Simulation summary

LiDyPd₄ in #216, (001) in-plane biaxial strain of -1.5%
functional: PET-OMat-S (machine-learned potential)
atomic volume: 17.7 A^3/atom

LaBiTi₂O₆ in #155, at 7.5 GPa
functional: LAK
calculated band gap E_g: 0.00 eV

Nowotny–Juza LiZnP, (001) in-plane biaxial strain of -2%
functional: DFT (PBE)
atomic volume: 15.3 A^3/atom
observed: unstrained LiZnP (F-43m): volume 16.08 Å³/atom (diffraction)

K2La2Sb2O in Imm2
functional: MACE-MPA-0 (machine-learned potential)
formation energy from the elements: -1.35 eV per atom

BiSb₅Se₃Te₆, 2D sheet, uniaxial strain of +1.5% parallel to the shortest primitive vector
functional: revPBE+D3(BJ)
electron effective mass: 0.10 m0

InAlO₃ in #8
functional: MACE-MPA-0 (machine-learned potential)
minimum optical phonon frequency ω_min at the Γ point (imaginary modes negative): 75.23 cm⁻¹

In₃GaN₂As₂ in #115, (100) in-plane biaxial strain of +1%
functional: DFT (PBEsol)
unit-cell parameter c: 22.18 Å
ρ_calc: 6.149 g cm⁻³
mean nearest-neighbor separation: 2.271 Å
minimum first-shell coordination distance d_min of N: 2.102 Å
distance from nitrogen to the furthest atom in its first coordination sphere: 2.232 Å
strain perpendicular to the (100) plane: -1.412 %

AlB2-type NbB₂ in #191, (0001) in-plane biaxial strain of -2.4%
functional: PET-OMAD-S (machine-learned potential)
remark: without LO-TO splitting
highest phonon wavenumber at q = 0 (without LO–TO splitting): 844 cm⁻¹

SbAlNP in #160
functional: PET-OMAD-S (machine-learned potential)
elastic modulus C11: 182.0 GPa
elastic modulus C12: 98.65 GPa
elastic modulus C13: 26.66 GPa
elastic modulus C33: 156.3 GPa
elastic modulus C44: -9.23 GPa

ZrTiO4 in P4/mmm
functional: DFT (PBE)
formation energy from the elements: -3.01 eV per atom
observed: ZrTiO4 (Pbcn): formation enthalpy -2024.1 kJ/mol (298 K)

Ge₂STe in #8
functional: r2SCAN meta-GGA
atomic volume: 24.8 A^3/atom

rock-salt InN in Fm-3m
functional: DFT (PBE)
atomic volume: 13.0 A^3/atom
observed: InN (P63mc): volume 15.39 Å³/atom (diffraction)

Li2TaNbS6 in R3, +2% biaxial strain in the (0001) plane, other dimensions held
functional: DFT (PBE)
remark: doubtful
average high-frequency dielectric constant: 13.10
direction-averaged n(0): 3.620

Ti2NbCN2 in Amm2, -0.5% biaxial strain in the (100) plane
functional: DFT (PBE)
density of states within about 0.4 eV of the Fermi energy: 0.379 states/eV per atom

HfZrGe₂O₈ in #82, (001) in-plane biaxial strain of -2.25%
functional: SevenNet-0 (machine-learned potential)
energy relative to the unstrained structure: 14.43 meV atom⁻¹
average in-plane stress (σ_xx + σ_yy)/2 (tensile > 0): -9.814 GPa

CuGaSi in #216, constrained to the AgGaSi lattice
functional: DFT (PBE)
mean nearest-neighbor separation: 2.652 Å
average distance from the Cu site to its 4 nearest neighbors: 2.652 Å

LiRh in P-6m2, -1% biaxial strain in the (0001) plane
functional: DFT (PBEsol)
atomic volume: 12.9 A^3/atom

NbZrCrN₃ in #107
functional: DFT (PBEsol)
density of states within about 0.4 eV of the Fermi energy: 0.393 states/eV per atom
maximum local spin moment: 2.583 Bohr magnetons

PbSe in #225, constrained to the SnSe lattice
functional: DFT (PBEsol)
bulk modulus: 75 GPa
observed: unstrained PbSe (cubic, Fm-3m): bulk modulus 47.7 GPa (from single-crystal elastic constants)

LiBeAs in #129
functional: DFT (PBEsol)
unit-cell parameter a: 3.716 Å
unit-cell parameter c: 6.155 Å
ρ_calc: 3.550 g cm⁻³
mean nearest-neighbor separation: 2.425 Å
observed: a = 3.749, c = 6.219 Å (ZrSiS type, single crystal, X-ray diffraction), density 3.41 g/cm³ (ZrSiS type, single crystal)

AgCu₂Co₂ in #160
functional: DFT (PBE)
density of states within about 0.2 eV of the Fermi energy: 0.928 states/eV per atom
spin polarization near the Fermi level: -66.49 %
maximum local spin moment: 1.728 Bohr magnetons
polarization-averaged intraband plasma energy: 6.405 eV
in-plane Drude plasma frequency: 6.568 eV
Drude plasma frequency for light polarized along c: 6.067 eV

Al₃B₃N₅P in #187
functional: HSE06@PBE
calculated smallest valence-to-conduction band gap at the same k-point: 0.499 eV

2H-GaSb, uniaxially strained by -1.5% along [0001]
functional: MACE-MPA-0+D3(BJ) (machine-learned potential)
minimum optical phonon frequency ω_min at the Γ point (imaginary modes negative): 44.31 cm⁻¹

Au₂GaAlS₄ in #82
functional: DFT (PBE)
unit-cell parameter a: 5.667 Å
unit-cell parameter c: 10.72 Å
ρ_calc: 5.971 g cm⁻³
mean nearest-neighbor separation: 2.351 Å
minimum first-shell coordination distance d_min of S: 2.288 Å
distance from sulfur to the furthest atom in its first coordination sphere: 2.525 Å

MgSc2O4 in I4/mmm
functional: MACE-MPA-0 (machine-learned potential)
minimum optical phonon frequency ω_min at the Γ point (imaginary modes negative): -190.1 cm⁻¹

BiScO₃ in #161, constrained to the BiFeO₃ lattice
functional: HSE06 hybrid DFT
calculated smallest valence-to-conduction band gap at the same k-point: 4.078 eV

brownmillerite Sr₂In₂O₅ in #46, uniaxially strained by -1% along [001]
functional: SevenNet-l3i5 (machine-learned potential)
atomic volume: 16.1 A^3/atom
observed: unstrained Sr2In2O5 (Ima2): volume 15.46 Å³/atom (diffraction)

WMo₂ReS₈ in #25
functional: r2SCAN+rVV10
remark: doubtful: it includes the strain energy of another functional's geometry
formation energy from the elements: -0.87 eV per atom

galena (PbS)
functional: r2SCAN meta-GGA
calculated band gap E_g: 0.70 eV
observed: band gap 0.4 eV (298 K)

MgCd₃O₄ in #156
functional: DFT (PBE)
calculated band gap E_g: 0.21 eV

BaFe₂PAs in #107, +3% (110) biaxial strain, out-of-plane dimension fixed
functional: DFT (PBEsol)
density of states within about 0.2 eV of the Fermi energy: 0.583 states/eV per atom
energy relative to the unstrained structure: 20.18 meV atom⁻¹
average in-plane stress (σ_xx + σ_yy)/2 (tensile > 0): 5.609 GPa

MnGa4 in Im-3m, +1.5% uniaxial strain along [111]
functional: SevenNet-0 (machine-learned potential)
atomic volume: 17.7 A^3/atom